First-principles data

Calculations on B2 VRu (Pm-3m) with PBEsol+DMFT yield a largest paramagnetic-state d-shell local moment at long times of 0.451 μ_B and a largest instantaneous d-shell magnetic moment of 1.888 μ_B.
With rVV10, we obtain for a sheet of Ta2NiS4 (P-3m1) (2 layers) an average DOS within approximately ±0.2 eV of the Fermi level of 0.535 states/eV per atom, an electron spin polarization in an energy window around E$_F$ of 27.55 %, a max. atomic spin moment m$_s$ of 0.426 μ_B, a magnetocrystalline anisotropy energy (positive for an easy axis) of -0.031 meV atom⁻¹ and an atomic orbital magnetic moment (most magnetic element) of 0.042 μ_B.
With DFT (LDA), we obtain for the K$_2$PtH$_4$(100) surface (P4$_2$/mnm, no. 136) (8.3 Å thick film) a calculated bandgap energy of 2.8 eV.
Calculations on a neutral fluorine vacancy (V$_{F}$) in potassium hexafluoroosmate(V) (R-3, no. 148) (simulation box of 24 atoms) with DFT (PBEsol) yield a total spin magnetic moment of the cell of 7.998 μ_B and a max. atomic spin moment m$_s$ of 2.145 μ_B.
With DFT (r2SCAN), we obtain for MgCd$_3$S$_3$Se (Pmmm, no. 47) a mean Mg–neighbor distance (6 nearest neighbors) of 2.709 Å.
Calculations on neutral hafnium on the tin site (Hf$_{Sn}$) in HfZrSn$_2$S$_8$ (C2/m, no. 12) (pure-element reservoirs, 24-atom supercell) with DFT (r2SCAN) yield a defect formation energy of -4.1 eV.
Calculations on the PtAg$_3$(100) surface (I4/mmm, no. 139) (8.1 Å thick film) with DFT (PBEsol) yield a work function of 4.8 eV.
With AM05, we obtain for iridium at the platinum position (Ir$_{Pt}$) (4-fold site) in Pd$_3$Pt$_2$NiGe$_3$ (Pm, no. 6) (on 1 of 8 sublattice sites) (remark: doubtful: it includes the strain energy of another functional's geometry) a ΔE$_{sub}$ of 0.6 eV.
With DFT (PBEsol), we obtain for copper at the zinc position (Cu$_{Zn}$) (site 2 of 2) in Pd$_{12}$Zn$_3$Bi (P4/mmm, no. 123) (on 1 of 6 sublattice sites) an average DOS within approximately ±0.4 eV of the Fermi level of 0.796 states/eV per atom.
Calculations on a (0001) slab of EuHg$_3$ (roughly 8 angstroms thick) with DFT (LDA) (remark: not the ground state) yield a max. atomic spin moment m$_s$ of 7.109 μ_B.
Calculations on indium at the chromium position (In$_{Cr}$) in CrWN$_2$ (Cm, no. 8) (on 1 of 8 sublattice sites) with DFT (PBEsol) yield an average DOS within approximately ±0.4 eV of the Fermi level of 0.456 states/eV per atom, an electron spin polarization in an energy window around E$_F$ of -3.07 %, a total spin magnetic moment of the cell of 3.237 μ_B and a max. atomic spin moment m$_s$ of 2.240 μ_B.
With DFT (r2SCAN), we obtain for the (100) surface of Ga4AlSb5 (I-4) (14.5 Å film) an E$_{vac}$ − E$_{CBM}$ of 4.1 eV.
Calculations on the tetragonal Rh$_2$CoSb(100) surface (5.9 Å thick film) with DFT (PBEsol) yield a specific surface energy of 1.9 J m-2.
Experimentally, undoped MgGeO3 (Pbca) has an optical gap of 5.68 eV (polycrystal, 295 K, diffuse reflectance). Calculations on silver at the magnesium position (Ag$_{Mg}$) (site 1 of 2) in clinopyroxene magnesium metagermanate (on 1 of 8 sublattice sites) with DFT (LDA) yield a calculated width of the largest electronic gap close to E$_F$ of 1.478 eV and a calculated energy of the lowest unoccupied state relative to the highest occupied state of 0.025 eV.
With hybrid DFT (HSE06), we obtain for the NbNi$_3$(001) surface (Pmmn, no. 59) (13.5 Å thick film) an average DOS within approximately ±0.2 eV of the Fermi level of 0.385 states/eV per atom.
Calculations on the ordered Cd$_{0.75}$Hg$_{0.25}$S(110) surface (Pmn2$_1$, no. 31) (10.8 Å thick film) with DFT (PBEsol) yield a calculated E$_g$^dir of 1.354 eV.